DFT (PBEsol) run on galena (PbS) (remark: doubtful: the gap is so narrow that the bands may be inverted) finished: harmonic mean of the directional hole effective masses = 0.099 m_0; vs expt.: hole mass 0.1 m_e (halite, density-of-states)
DFT (PBEsol) run on rock-salt AgCl (space group Fm-3m) finished: ν_VRH = 0.434, longitudinal wave velocity of the polycrystalline aggregate = 3.377 km/s, S-wave velocity of the polycrystalline material = 1.150 km/s, θ_D^el = 142.9 K; vs expt.: Poisson's ratio 0.414 (isotropic average of measured elastic constants), longitudinal speed of sound 3.114 km/s (rock salt, 295 K, Hill average of single-crystal elastic constants, ultrasonic pulse), transverse speed of sound 1.194 km/s (rock salt, 295 K, Hill average of single-crystal elastic constants, ultrasonic pulse), Debye temperature 180 K (calorimetric, fit at T near theta/2)
DFT (PBEsol) run on rock-salt NaF (space group Fm-3m, No. 225), at a pressure of 1.5 GPa finished: electron effective mass = 0.55 m_0
DFT (PBEsol) run on LaNi2Si2 (space group I4/mmm, No. 139) finished: elastic stiffness constant C33 = 182.0 GPa, elastic stiffness constant C44 = 73.77 GPa, ν_VRH = 0.293, longitudinal wave velocity of the polycrystalline aggregate = 5.760 km/s, S-wave velocity of the polycrystalline material = 3.117 km/s, θ_D^el = 412.1 K
DFT (PBEsol) run on Ca2N (space group R-3m, No. 166) finished: lattice parameter a = 3.562 Å, c-axis length = 19.03 Å, crystal density = 2.243 g/cm³, mean nearest-neighbour distance = 2.405 Å; vs expt.: a = 3.627, c = 18.972 Å (298 K, diffraction)
DFT (PBEsol) run on SrZn2Sb2 (space group P-3m1), +3% biaxial strain in the (0001) plane finished: calculated VBM–CBM gap = 0.00 eV; vs expt.: unstrained SrZn2Sb2 (P-3m1): band gap 0.27 eV (polycrystal, thermal gap from the Seebeck maximum)
DFT (PBEsol) run on Ti3Ni2 (space group P-3m1, No. 164) finished: total magnetic moment per atom = 0.37 μ_B/atom
DFT (PBEsol) run on Ag2CuRu (space group P3m1, No. 156) finished: formation energy from the elements = 0.29 eV/atom
vdW-DF-cx run on zinc-blende CdSe, (001) in-plane biaxial strain of -1.6% finished: mean atomic volume = 28.3 Å3/atom; vs expt.: unstrained CdSe (P63mc): volume 28.05 Å³/atom (diffraction)
PET-OMat-S (machine-learned potential) run on LaLuO3 (space group P-6m2, No. 187) finished: VRH shear modulus G = 32.16 GPa, E_VRH = 87.45 GPa, elastic stiffness constant C11 = 138.8 GPa, elastic stiffness constant C12 = 92.91 GPa, elastic stiffness constant C13 = 45.18 GPa, elastic stiffness constant C33 = 313.4 GPa
PBEsol on HSE06 bands with spin–orbit coupling run on AlBN2 (space group P-4m2, No. 115) finished: isotropic average of the electron mobility at T = 300 K = 449.9 cm²/(V s), mobility of electrons within the basal plane at T = 300 K = 453.4 cm²/(V s), electron mobility parallel to c at 300 K = 442.8 cm²/(V s)
PET-OMAD-S (machine-learned potential) run on LuNi2 Laves phase (space group Fd-3m, No. 227) finished: bulk modulus B_0 = 133 GPa